At the TASK level, PbHg2ZnTe2S2 [Pmm2] shows a hole eff. mass (directional harmonic avg.) of 0.654 m_e. At the DFT (PBEsol) level, Pb2Ti3O8 [#12] ((010)-plane biaxial strain: +1.5%) shows a lowest optical-branch frequency at the BZ center (negative for an imaginary mode) of 71.79 cm⁻¹, a direction-averaged optical dielectric constant of 6.224 and a static refractive index n(0) averaged over directions of 2.495. According to AM05, SrO [Pm-3m] has a V/N of 14.7 Å³/atom. As measured, SrO (Fm-3m) has a volume of 17.19 Å³/atom (298 K, diffraction). According to r2SCAN meta-GGA, CsAuO [Cmcm] has a direction-averaged optical dielectric constant of 3.458.